{"compound": "Ir2B3(10-11) surface", "space_group": "No. 194", "system": "outermost layer B, subsurface B and IrB", "method": "DFT (r2SCAN)", "surface energy [J/m^2]": 1.9}
{"compound": "Mg3ZnO4", "space_group": "P4/mmm", "system": "F on O's site, site 2g at 0 0 0.25, in the growth that favours it most", "method": "r²SCAN with HSE06 band edges", "defect formation energy E^f for a mid-gap Fermi level [eV]": 0.46}
{"compound": "TbMgCo4(111) surface", "space_group": "No. 216", "system": "outermost layer a half layer of Co, subsurface Tb and, on the other side, outermost layer a half layer of Co, subsurface Mg", "method": "DFT (r2SCAN)", "surface energy γ̄ (mean of top and bottom surfaces) [J/m^2]": 1.62, "tensile surface stress averaged over both faces and all in-plane directions [N/m]": 2.6}
{"compound": "Cu2Al2TeSe3", "space_group": "No. 5", "system": "nitrogen replacing tellurium (N_Te), at the defect's most favorable μ limit", "method": "r²SCAN with HSE06 band edges", "formation energy at the VBM for charge state 0 [eV]": 3.08, "formation energy at the VBM for charge state -1 [eV]": 3.16}
{"compound": "HfAs2O7", "space_group": "No. 14", "system": "aluminum replacing hafnium (Al_Hf)", "method": "r²SCAN with HSE06 band edges", "remark": "further charges may be stable", "free-to-bound emission linewidth at room temperature (electron capture in charge state 0) [eV]": 0.86}
{"compound": "La2MgRuO6", "space_group": "R-3", "system": "(0001) surface, ending in half a plane of Mg over LaO3, from the bulk band edges", "method": "DFT (r2SCAN)", "electron affinity [eV]": 2.4}
{"compound": "wurtzite GaN", "space_group": "No. 186", "system": "complex of zinc replacing gallium and boron replacing gallium (Zn_Ga–B_Ga)", "method": "hybrid DFT (HSE06)", "E_bind (> 0 is attractive) for B_Ga^{0} + Zn_Ga^{0} → (B_Ga–Zn_Ga)^{0} [eV]": 0.32, "E_bind (> 0 is attractive) for B_Ga^{0} + Zn_Ga^{-} → (B_Ga–Zn_Ga)^{-} [eV]": 0.11}
{"compound": "RhVSe4", "space_group": "Cm", "method": "r²SCAN+rVV10", "bulk interlayer spacing [Å]": 5.97, "shortest interlayer contact [Å]": 3.54}
{"compound": "Ge2SiS4", "space_group": "No. 14", "system": "fluorine replacing sulfur (F_S), crystallographic site 4e at (0.25, 0.54, 0.41), synthesis conditions most favoring the defect", "method": "r²SCAN+rVV10 with HSE06 band edges", "remark": "further charges may be stable", "defect formation energy E^f for a mid-gap Fermi level [eV]": 0.88}
{"compound": "Li2CuO2(011) surface", "space_group": "No. 71", "system": "outermost layer Li, subsurface O, from the bulk band edges", "method": "hybrid DFT (HSE06)", "electron affinity [eV]": 0.8}
{"compound": "α-Fe2O3(10-11) surface", "system": "outermost layer O, subsurface Fe, from the bulk band edges", "method": "r²SCAN+U", "valence band maximum below the vacuum level [eV]": 6.9, "measured": "Fe2O3 (hematite (alpha, corundum type), R-3c): ionisation energy 6.6 eV (film, photoelectron spectroscopy)"}
{"compound": "Cs2ZnBr4(100) surface", "space_group": "No. 62", "system": "outermost layer Cs, subsurface 2 Br, Br, Zn and Cs, from the bulk band edges", "method": "r²SCAN+rVV10", "electron affinity [eV]": 2.1}